Simulation summary

* SiC [P-6m2]: non-SCC DFTB (tight binding) atomic volume 11.6 A^3/atom; vs measured: SiC (R3m): volume = 10.34 Å³/atom (diffraction)
* MgAl2HfO6 [P4/mmm]: r2SCAN+rVV10 atomic volume 9.4 A^3/atom
* TaC [F4̄3m], under an applied pressure of 3 GPa: SevenNet-0 (machine-learned potential) atomic volume 13.9 A^3/atom; vs measured: TaC (Fm-3m) at ambient pressure: volume = 11.04 Å³/atom (diffraction)
* Ta [Fm3̄m]: MACE-MPA-0 (machine-learned potential) atomic volume 18.6 A^3/atom; vs measured: Ta (P-421m): volume = 18.41 Å³/atom (diffraction)
* Sr₂PbZrO₆ [Fm3̄m]: GGA-PBEsol atomic volume 14.6 A^3/atom
* zinc-blende AlP, under biaxial strain of +1% in the (001) plane: GGA-PBE atomic volume 21.4 A^3/atom
* LiIrAu [Imma]: GGA-PBEsol atomic volume 17.2 A^3/atom
* MnSnNP [P3m1], +1% uniaxial strain parallel to [11̄00]: MACE-MPA-0 (machine-learned potential) atomic volume 16.8 A^3/atom
* IF₃ [Cmc2₁]: PET-OMAD-S+D3(BJ) (machine-learned potential) (remark: doubtful: it relaxed to a cell whose proportions differ from the given one's by over 8%) atomic volume 16.8 A^3/atom
* HfZrSe₂Te₂ [P2/m], +2.4% uniaxial strain parallel to [001]: r2SCAN+D3(BJ) atomic volume 28.8 A^3/atom
* marcasite-type RuSb₂ [Pnnm]: r²SCAN atomic volume 21.5 A^3/atom; vs measured: volume = 21.05 Å³/atom (diffraction)
* PtNi₃GeSi₃ [Pm], under biaxial strain of +1.2% in the (010) plane: GGA-PBEsol atomic volume 13.1 A^3/atom
* ReTe₂ [P6₃/mmc]: rev-vdW-DF2 atomic volume 26.1 A^3/atom
* ellisite (Tl3AsS3) [R3m]: GGA-PBEsol atomic volume 25.6 A^3/atom; vs measured: volume = 26.41 Å³/atom (diffraction)
* SrHfCO [R3m]: PET-OMat-S (machine-learned potential) atomic volume 15.1 A^3/atom
* hexagonal-diamond Ge [P6₃/mmc]: GGA-PBE atomic volume 24.2 A^3/atom; vs measured: Ge (Fd-3m): volume = 22.64 Å³/atom (298 K, diffraction)
* ordered Al₀.₅Ga₀.₅P [P4̄m2], under biaxial strain of -3% in the (001) plane: PET-OMat-S (machine-learned potential) atomic volume 20.2 A^3/atom
* WMo₃Se₃Te₅ [Pm], under biaxial strain of -3% in the (001) plane: r2SCAN+D3(BJ) atomic volume 23.1 A^3/atom
* CrSBr [Pmmn]: rVV10 atomic volume 22.5 A^3/atom
* Zn₃InAlO₆ [R3m]: DFT-LDA atomic volume 11.2 A^3/atom
* CdHgSTe [P3m1], under biaxial strain of -0.5% in the (0001) plane: GGA-PBEsol atomic volume 29.5 A^3/atom
* rutile SnO₂, under biaxial strain of -2% in the (001) plane: SevenNet-l3i5 (machine-learned potential) atomic volume 12.3 A^3/atom; vs measured: unstrained SnO2 (P42/mnm): volume = 11.91 Å³/atom (diffraction)
* Pb2TeS [R-3m]: PET-MAD-S 1.6 (machine-learned potential) atomic volume 30.8 A^3/atom
* aktashite (Cu₆Hg₃As₄S₁₂), +0.5% uniaxial strain parallel to [0001]: revPBE+D3(BJ) atomic volume 19.7 A^3/atom; vs measured: unstrained Cu6Hg3As4S12 (R3): volume = 20.43 Å³/atom (diffraction)
* NaLaHfSnO₆ [I4̄], +0.8% uniaxial strain parallel to [110]: PET-OMAD-S (machine-learned potential) atomic volume 13.1 A^3/atom
* MoW2NbC4 [Pmm2]: WC atomic volume 10.6 A^3/atom
* Y₂AlP₃ [P6̄m2]: PET-MAD-S 1.6 (machine-learned potential) atomic volume 21.1 A^3/atom
* Al₃PAs₂ [Cmc2₁], -1.5% uniaxial strain parallel to [010]: PET-OMat-S (machine-learned potential) atomic volume 22.4 A^3/atom
* BiSn [Fm3̄m], -1% uniaxial strain parallel to [110]: PBE+D3(BJ) atomic volume 31.3 A^3/atom
* FePd [R-3m]: GGA-PBEsol atomic volume 13.3 A^3/atom
* TaPbS₂ [P6₃/mmc]: r²SCAN atomic volume 21.9 A^3/atom
* ordered Sn₀.₂Si₀.₈C [P3m1], under biaxial strain of +1.5% in the (0001) plane: GFN1-xTB (tight binding) atomic volume 11.9 A^3/atom